Calculated properties

According to PBE+D3(BJ), 1T-tin diselenide (uniaxial strain ε = +1.5% along [112̄0]) has an atomic volume of 25.7 A^3/atom. In experiments on unstrained SnSe2 (P-3m1), the volume is 25.74 Å³/atom (diffraction).